{"formula": "Ta4CuTe4Se4", "sg": "I-4m2", "case": "neutral tellurium vacancy (V_Te), 26-atom supercell", "xc": "HSE06", "remark": "doubtful: the average over energy may be far from the value at the Fermi level itself, and can even change the other way", "N(E) within ~0.4 eV of EF [states/eV per atom]": 0.164}
{"formula": "Zn8SeTe7", "sg": "Cm", "xc": "TASK", "computed largest energy gap near the Fermi level [eV]": 2.305, "computed energy gap between occupied and unoccupied states [eV]": 2.305}
{"formula": "CoCu2Al2", "sg": "I4mm", "xc": "PBEsol", "remark": "without LO-TO splitting", "highest optical phonon frequency at Γ [cm⁻¹]": 334}
{"formula": "anti-K2NiF4-type K4OBr2 (100)", "case": "10.2-Å-thick slab", "xc": "PBEsol", "computed energy gap [eV]": 1.15}
{"formula": "Tl2Se3 (010)", "sg": "C2/c", "case": "12.6-Å-thick slab", "xc": "GAM", "ionisation energy [eV]": 4.36}
{"formula": "anti-Th3P4-type Gd4Sb3", "xc": "HSE06", "N(E) within ~0.4 eV of EF [states/eV per atom]": 0.286, "spin polarization near EF [%]": 64.73, "largest single-site spin moment (m_max) [μ_B]": 7.461}
{"formula": "wurtz-stannite Cu2CdSiS4", "xc": "LDA", "computed largest energy gap near the Fermi level [eV]": 0.867, "computed energy gap between occupied and unoccupied states [eV]": 0.867, "measured": "band gap 2.52 eV (powder, UV/Vis/NIR diffuse reflectance)"}
{"formula": "gamma-InSe", "sg": "R3m", "case": "iridium dopant on an indium site (Ir_In) (site 2 of 2), site fraction 1/14", "xc": "HSE06", "computed largest energy gap near the Fermi level [eV]": 1.073, "computed energy gap between occupied and unoccupied states [eV]": 1.073, "net μ_spin per cell [μ_B]": 2, "largest single-site spin moment (m_max) [μ_B]": 1.006, "measured": "undoped InSe (γ, R3m): band gap 1.26 eV (single crystal, 300 K, direct)"}
{"formula": "tetragonal BaFe2As2", "sg": "I4/mmm", "xc": "PBEsol", "computed energy gap [eV]": 0.00, "measured": "BaFe2As2 (phase not stated): band gap 0 eV (a metal, no gap)"}
{"formula": "Rb5H3Cl2", "sg": "C2/m", "case": "neutral chlorine vacancy (V_Cl), 30-atom cell, chemical potentials of the pure elements", "xc": "r2SCAN", "energy of formation [eV]": 4.83}
{"formula": "Ag9Cu", "sg": "C2/m", "xc": "EAM (force field)", "mean atomic volume [Å3/atom]": 16.6}
{"formula": "Ti3TaSn2", "sg": "P-3m1", "xc": "PBEsol", "N(E) within ~0.2 eV of EF [states/eV per atom]": 0.761, "G_VRH [GPa]": 55.76, "VRH Young's modulus [GPa]": 147.5, "elastic stiffness c11 [GPa]": 219.9, "elastic stiffness c12 [GPa]": 115.1, "elastic stiffness c13 [GPa]": 82.97}